DFT results

| Crystal | Space group | Case | Theory | Volume per atom [Å³/atom] | expt. |
|---|---|---|---|---|---|
| In₂Ga₃AlN₆ (indium gallium aluminum nitride) | No. 6 | ε_biax = -0.75% in the (001) plane | PET-OMat-S (machine-learned potential) | 12.8 | - |
| NbMo₃ intermetallic | No. 65 | - | r2SCAN | 16.2 | - |
| Cs₂SnPbCl₃Br₃ | No. 6 | under an applied pressure of 4.5 GPa | PBE | 32.0 | - |
| Al₄PAs₂Sb | No. 25 | - | r2SCAN | 23.7 | - |
| Au₇Ag intermetallic | No. 47 | under uniaxial strain of -0.75% in the [001] direction | EAM (force field) | 16.9 | - |
| ordered Sn₀.₅Ge₀.₅O₂ | No. 14 | ε_biax = +1% in the (001) plane | PET-OMat-S (machine-learned potential) | 11.3 | - |
| ZrVTi₂Si₄ (zirconium vanadium titanium silicide) | No. 47 | - | PET-OMat-S (machine-learned potential) | 15.2 | - |
| Al2PAs | R3m | -2.4% biaxial strain in the (0001) plane | r2SCAN | 21.0 | - |
| MgNiH2 | P4/mmm | +3% biaxial strain in the (001) plane | PET-OMAD-S (machine-learned potential) | 8.5 | - |
| TaW₇ intermetallic | No. 65 | - | EAM (force field) | 16.1 | - |
| Sr₂CoNi₂F₁₀ (strontium cobalt nickel fluoride) | No. 12 | - | PBE+U | 13.0 | - |
| graphite (carbon) | No. 194 | - | rev-vdW-DF2 | 8.7 | volume = 8.82 Å³/atom (diffraction) |
| TiSiC₂ | No. 187 | - | r2SCAN+rVV10 | 11.5 | - |
| BaSrRu₂O₆ (barium strontium ruthenium oxide) | No. 44 | ε_biax = +2.4% in the (001) plane | PBE | 13.3 | - |
| Ca₂TiSnO₆ (calcium titanium tin oxide) | No. 123 | - | SevenNet-l3i5 (machine-learned potential) | 12.6 | - |
| ilmenite-type MnSnO3 | R-3 | - | PBEsol | 11.9 | volume = 12.02 Å³/atom (diffraction) |
| CrOsO₆ (chromium osmium oxide) | No. 127 | ε_biax = -1% in the (001) plane | PET-OMat-S (machine-learned potential) | 12.6 | - |
| InLiS (indium lithium sulfide) | No. 123 | - | PBEsol | 21.1 | - |
| Hf₂ZrTiO₈ (hafnium zirconium titanium oxide) | No. 65 | ε_biax = -2.4% in the (010) plane | PET-OMat-S (machine-learned potential) | 11.8 | - |
| CoNiSi₂ (cobalt nickel silicide) | No. 31 | ε_biax = -1% in the (001) plane | LDA | 11.2 | - |
| Cs₂LiInI₆ (cesium lithium indium iodide) | No. 123 | - | MACE-MPA-0 (machine-learned potential) | 45.7 | - |
| Al4As3P | P-43m | - | MACE-MPA-0 (machine-learned potential) | 22.6 | - |
| InB₂AlP₄ | No. 38 | under uniaxial strain of +2% in the [001] direction | PBEsol | 16.7 | - |
| Ag3Cu2In | P-6m2 | - | PW91 | 16.8 | - |
| In₂YAlN₄ (indium yttrium aluminum nitride) | No. 156 | ε_biax = +2.25% in the (0001) plane | PBE | 15.6 | - |
| Al₄B₃P₇ | No. 8 | ε_biax = +1% in the (001) plane | PET-OMAD-S+D3(BJ) (machine-learned potential) | 16.0 | - |
| AgCu3Ni2Sn2 | Amm2 | at 8 GPa | PBE | 14.0 | - |
| Ga₄Te₂SeS | No. 156 | ε_biax = +2.4% in the (0001) plane | PET-MAD-S 1.6+D3(BJ) (machine-learned potential) | 27.3 | - |
| Li2TaNbO6 | R-3 | - | PBE+U | 10.9 | - |
| ordered W₀.₇₅Mo₀.₂₅Se₂ | No. 44 | ε_biax = -2.25% in the (010) plane | PET-MAD-S 1.6+D3(BJ) (machine-learned potential) | 20.0 | - |
| S (sulfur) | No. 221 | under uniaxial strain of +1.5% in the [111] direction | PET-OMat-S (machine-learned potential) | 17.3 | unstrained S (Fddd): volume = 26.15 Å³/atom (293 K, diffraction) |
| Rb2TeCl6 | Fm-3m | at 1 GPa | PBEsol | 27.6 | Rb2TeCl6 (Fm-3m) at ambient pressure: volume = 29.66 Å³/atom (diffraction) |